* CaNb2O6 in Pbcn: HSEsol atomic volume 12.2 Å³ per atom [observed: volume = 12.41 Å³/atom (diffraction)]
* C14 TiMn2: RPBE atomic volume 13.0 Å³ per atom [observed: volume = 13.38 Å³/atom (diffraction)]
* Co2TiSi in Fm-3m, cubic: vdW-DF-cx atomic volume 11.6 Å³ per atom
* Pd2In3 in P-3m1, trigonal: optB86b-vdW atomic volume 20.1 Å³ per atom